formula & space group & system & experiment & method & remark & result \\
\hline
chalcopyrite copper gallium disulfide & - & substitutional palladium on the copper site (PdCu), on 1 of 8 sublattice sites & undoped CuGaS2 (chalcopyrite, I-42d): band gap 2.38 eV (298 K) & DD-PBE0 & doubtful: the run may have ended in a false, metastable or unconverged electronic or spin state & theoretical largest energy gap near the Fermi level 1.013 eV; theoretical HOMO-LUMO energy gap ΔE$_{HL}$ 0.000 eV \\
copper(II) sulfate (CuSO$_{4}$) & P2$_{1}$/m & - & CuSO4 (Pnma): volume 11.30 Å³/atom (diffraction) & r2SCAN+D4 & not the ground state & atomic volume 12.4 Å^3/atom \\
chromium mononitride (CrN) & I4/m & substitutional tungsten on the chromium site (WCr), on 1 of 12 sublattice sites & - & SevenNet-l3i5 (machine-learned potential) & doubtful: the cells may differ in a second way, such as a distortion that only some of them made, so their differences needn't come from the stated change & substitutional energy 0.80 eV \\
WReSSe3 & Pmn21 & sheet, 2 layers & - & DFT-LDA & doubtful: the cells may differ in a second way, such as a distortion that only some of them made, so their differences needn't come from the stated change & WF 4.51 eV \\